Computed values

We ran DFT (LDA) on NaLaZr2O6 (Cm, monoclinic) (remark: without LO-TO splitting) and found that its highest optical phonon frequency at Γ is 778 cm^-1.
When GeSi7C8 (P3m1, trigonal) is calculated with MACE-MPA-0 (machine-learned potential) (remark: without LO-TO splitting), the highest optical phonon frequency at Γ is 867 cm^-1.
When BaAl2HfO6 (P4/mmm, tetragonal) is calculated with DFT (PBEsol) (remark: without LO-TO splitting), the highest optical phonon frequency at Γ is 866 cm^-1.
When SnGePbSiO8 (Imm2) is calculated with DFT (PBEsol) (remark: without LO-TO splitting), the highest optical phonon frequency at Γ is 769 cm^-1.
In the lab, SiO2 (P3221) shows a highest zone-centre phonon of 1157 cm⁻¹ (1.5 K, infrared reflectivity fit). When α-quartz silicon dioxide is calculated with DFT (PBEsol) (remark: without LO-TO splitting), the highest optical phonon frequency at Γ is 1140 cm^-1.
When CaF2-type platinum dialuminide is calculated with RPBE (remark: without LO-TO splitting), the highest optical phonon frequency at Γ is 281 cm^-1.
When Zr3Ta3Pb4 (Amm2, orthorhombic) is calculated with PET-OMat-S (machine-learned potential) (remark: without LO-TO splitting), the highest optical phonon frequency at Γ is 198 cm^-1.
When SrPbSe2 (R-3m, rhombohedral) (on the lattice of CaPbSe2) is calculated with DFT (PBEsol) (remark: without LO-TO splitting), the highest optical phonon frequency at Γ is 161 cm^-1.
When Sc4InN5 (R-3m, rhombohedral) is calculated with PET-MAD-S 1.6 (machine-learned potential) (remark: without LO-TO splitting), the highest optical phonon frequency at Γ is 668 cm^-1.
When SnPbO3 (Amm2, orthorhombic) (on the lattice of SnGeO3) is calculated with DFT (LDA) (remark: without LO-TO splitting), the highest optical phonon frequency at Γ is 786 cm^-1.
When CuPt-type Ga2AsSb (on the lattice of Al2AsSb) is calculated with DFT (PBEsol) (remark: without LO-TO splitting), the highest optical phonon frequency at Γ is 244 cm^-1.
We ran PET-MAD-S 1.6 (machine-learned potential) on a 2D slab of zinc dichloride (+2% biaxial strain in its plane) (remark: without LO-TO splitting) and found that its highest optical phonon frequency at Γ is 256 cm^-1.